{"compound": "TaFe2", "space_group": "Fd-3m", "method": "SevenNet-0 (machine-learned potential)", "Voigt–Reuss–Hill shear modulus [GPa]": 48.04, "Young's modulus (Voigt–Reuss–Hill average) [GPa]": 130.9, "C11 [GPa]": 219.2, "C12 [GPa]": 127.7, "C44 [GPa]": 49.63, "Poisson's ratio νH in the Hill approximation": 0.362, "measured": "TaFe2 (P63/mmc): Young's modulus 282 GPa (nanoindentation)"}
{"compound": "AuHO2", "system": "sheet, -1.5% uniaxial strain along a shortest lattice vector", "method": "PBE0@PBE", "remark": "doubtful", "ionisation energy [eV]": 8.0}
{"compound": "orthorhombic TiNbSi2", "space_group": "Pmm2", "method": "PBE", "cell volume per atom [Å^3/atom]": 15}
{"compound": "trigonal ordered Ga0.5Al0.5P", "space_group": "P3m1", "system": "uniaxial strain ε = +1% along [1-100]", "method": "PBEsol", "E(ε) − E(0) [meV/atom]": 0.837, "σ_uniaxial (tensile > 0) [GPa]": 1.306}
{"compound": "tetragonal tungsten digermanide", "space_group": "I4/mmm", "method": "PW91", "DOS within ~0.2 eV of EF [states/eV per atom]": 0.301, "mean Fermi velocity ⟨vF⟩ [10⁵ m/s]": 4.574}
{"compound": "orthorhombic tantalum pentoxide", "space_group": "Pmmn", "method": "LDA", "volumetric mass density [g cm⁻³]": 7.863, "average nearest-neighbour interatomic distance [Å]": 1.911, "unit-cell parameter a [Å]": 3.794, "cell length b [Å]": 12.87, "unit-cell edge length c [Å]": 3.822, "closest interatomic contact involving tantalum [Å]": 1.881, "measured": "Ta2O5 (β, orthorhombic): density 8.18 g/cm³"}
{"compound": "orthorhombic ordered NbAs0.5P0.5", "space_group": "Imm2", "method": "LDA", "longest P bond length in the first coordination shell [Å]": 2.532}
{"compound": "orthorhombic lithium manganese phosphate", "space_group": "Pnma", "method": "HSEsol", "remark": "not the ground state", "largest atomic spin magnetic moment [Bohr magnetons]": 4.604, "measured": "ordered moment 5.2 μB (olivine, for Mn, neutron diffraction)"}
{"compound": "rhombohedral ordered AlP0.5As0.5", "space_group": "R3m", "system": "biaxial ε∥ = -0.5%, (0001) plane", "method": "PBEsol", "cell volume per atom [Å^3/atom]": 22}
{"compound": "rhombohedral ScInGa2O6", "space_group": "R3", "system": "ordered R3 structure with 100% unlike-atom pairs", "method": "PBEsol", "calculated E_gap [eV]": 2.8}
{"compound": "orthorhombic FeCoB2", "space_group": "Pmn2_1", "method": "MS2", "remark": "doubtful: it includes the strain energy of another functional's geometry", "formation enthalpy [eV per atom]": -0.3}
{"compound": "tetragonal ordered Ca0.5Sr0.5TaO3", "space_group": "P4/mmm", "method": "r2SCAN", "DOS within ~0.2 eV of EF [states/eV per atom]": 0.236}
{"compound": "trigonal Hf4Ti2CN5", "space_group": "P-3m1", "method": "PBE", "remark": "doubtful: it includes the strain energy of another functional's geometry", "formation enthalpy [eV per atom]": -1.4}
{"compound": "monoclinic MoSeO4", "space_group": "P2/m", "system": "under 7.5 GPa", "method": "PBEsol", "DOS within ~0.4 eV of EF [states/eV per atom]": 0.400, "largest atomic spin magnetic moment [Bohr magnetons]": 0.953}
{"compound": "TiO2", "space_group": "Pbcn", "system": "on the lattice of SnO2", "method": "PBEsol", "remark": "without LO-TO splitting", "highest-frequency Γ mode without LO–TO splitting [cm⁻¹]": 700, "measured": "unstrained TiO2 (rutile, P42/mnm): highest zone-centre phonon 826 cm⁻¹ (single crystal, B2g mode)"}
{"compound": "rhombohedral Ni2H", "space_group": "R-3m", "system": "[0001] axis strained by +1%, remaining dimensions unchanged", "method": "PBE", "DOS within ~0.2 eV of EF [states/eV per atom]": 1.177, "mean Fermi velocity ⟨vF⟩ [10⁵ m/s]": 2.140, "electron spin polarization in an energy window around EF [%]": -54.18, "largest atomic spin magnetic moment [Bohr magnetons]": 0.220, "E(ε) − E(0) [meV/atom]": 0.774, "σ_uniaxial (tensile > 0) [GPa]": 3.088}